Within r2SCAN meta-GGA, TlLa3 (Pm-3m) (no spin) is found to have an average volume per atom of 32.5 A^3/atom. Experimentally, TlLa3 (Pm-3m) has a volume of 33.75 Å³/atom (diffraction).

Within r2SCAN meta-GGA, NiTaB2 (Pnma) is found to have an average volume per atom of 9.5 A^3/atom. When it is measured, the volume is 9.58 Å³/atom (diffraction).

Within r2SCAN meta-GGA, SnNi2Te (P-6m2) is found to have an average volume per atom of 17.4 A^3/atom.

Within r2SCAN meta-GGA, CrSrTeF (P4/nmm) is found to have an average volume per atom of 21.9 A^3/atom.

Within r2SCAN+rVV10, Hf2BiNaO6 (R3) is found to have an average volume per atom of 13.2 A^3/atom.

Within r2SCAN meta-GGA, Fe2MnCa3O8 (Pmn21) is found to have an average volume per atom of 11.6 A^3/atom.

Mn2Mg3LiH12 (P-4m2) was studied in r2SCAN meta-GGA, where its average volume per atom equals 7.7 A^3/atom.

Mg3TeO6 (R3) was studied in r2SCAN meta-GGA, where its average volume per atom equals 10.6 A^3/atom.

Within DFT (PBE), SnHfCa2O6 (P21/m) is found to have an average volume per atom of 12.9 A^3/atom.

Within r2SCAN meta-GGA, Rb2As4O7 (C2) is found to have an average volume per atom of 21.7 A^3/atom.

Within HSE06 hybrid DFT, silver antimony sulfide (Fd-3m) is found to have an average volume per atom of 21.5 A^3/atom. When AgSbS2 (C2/c) is measured, the volume is 23.17 Å³/atom (diffraction).

BeCo2CaB2 (Cmmm) was studied in r2SCAN meta-GGA, where its average volume per atom equals 10.5 A^3/atom.

Within r2SCAN meta-GGA, USeS (Pnma) is found to have an average volume per atom of 22.3 A^3/atom.

Within r2SCAN+U, Ni4MnO5 (C2/c) is found to have an average volume per atom of 9.5 A^3/atom.

SnMgTl2S4 (I-42m) was studied in r2SCAN+rVV10, where its average volume per atom equals 24.9 A^3/atom.

Within HSE06 hybrid DFT, YLiSiO4 (I-4) is found to have an average volume per atom of 10.9 A^3/atom.

Within DFT (PBE), Ga3Ni2 (P-3m1) is found to have an average volume per atom of 14.2 A^3/atom. Measurements on it find a volume of 13.89 Å³/atom (diffraction).

Ga5CoNp (P4/mmm) was studied in DFT (PBEsol), where its average volume per atom equals 16.5 A^3/atom.

BeNi3Ti3Si2 (P-62m) was studied in r2SCAN meta-GGA, where its average volume per atom equals 12.5 A^3/atom.

Within HSEsol, YBaLiP2 (I-4m2) is found to have an average volume per atom of 25.1 A^3/atom.

Within r2SCAN meta-GGA, ilmenite sodium antimonate (R-3) (no spin) is found to have an average volume per atom of 13.0 A^3/atom. Measurements on NaSbO3 (R-3) find a volume of 12.92 Å³/atom (diffraction).

SnPdDy (P-62m) was studied in DFT (PBE), where its average volume per atom equals 22.0 A^3/atom. As measured, SnPdDy (Pnma) has a volume of 21.63 Å³/atom (diffraction).

Within r2SCAN meta-GGA, PdK3H5 (P4/mbm) is found to have an average volume per atom of 17.3 A^3/atom. In the lab, it shows a volume of 17.83 Å³/atom (diffraction).

Within r2SCAN+rVV10, IrSeBr (Pnma) is found to have an average volume per atom of 22.4 A^3/atom.

Within r2SCAN meta-GGA, CrGdSrO4 (C2/m) is found to have an average volume per atom of 12.8 A^3/atom.

Within r2SCAN meta-GGA, K2LiScH6 (Fm-3m) (no spin) is found to have an average volume per atom of 13.9 A^3/atom.

Within r2SCAN meta-GGA, Bi2Si2O7 (P-1) is found to have an average volume per atom of 14.6 A^3/atom.

Within r2SCAN meta-GGA, A15 IrTi3 is found to have an average volume per atom of 15.6 A^3/atom. When IrTi3 (Pm-3n) is measured, the volume is 15.64 Å³/atom (diffraction).

Within r2SCAN+U, BiCrIrO6 (P312) is found to have an average volume per atom of 12.4 A^3/atom.

Within r2SCAN meta-GGA, SnAlSrH (P63mc) is found to have an average volume per atom of 23.0 A^3/atom.

Mg5Ag (I4/mcm) was studied in r2SCAN meta-GGA, where its average volume per atom equals 22.4 A^3/atom.

lithium fluoroborate (P31) was studied in r2SCAN meta-GGA, where its average volume per atom equals 14.9 A^3/atom. In the lab, LiBF4 (P3121) shows a volume of 12.67 Å³/atom (200 K, diffraction).